NaCl-type GaN by DFT-PBEsol (remark: without LO-TO splitting) => ω_max(Γ) 242 cm^-1 [experiment: GaN (F-43m): highest zone-centre phonon 552 cm⁻¹]